Calculated properties

(110)-oriented RuAl₂Co surface (space group Fm3̄m), thickness t = 4.1 Å by PBEsol -> N(E) within ~0.2 eV of EF 1.640 states/eV per atom
InGaAlSb3 (space group P1) by r2SCAN -> a-axis length 4.431 Å, cell parameter along the b axis 7.310 Å, length of lattice vector c 11.73 Å
(010)-oriented CaZrSi₂ surface (space group Amm2), thickness t = 6.1 Å by PBE -> average nearest-neighbor distance 2.643 Å, distance between the top and bottom atomic planes of the slab 4.664 Å, shortest interatomic distance 2.390 Å
(101̄1)-oriented t-tellurium surface, thickness t = 17.9 Å by HSE06 -> work function Φ 5.38 eV [expt.: Te (P3121): work function 4.95 eV]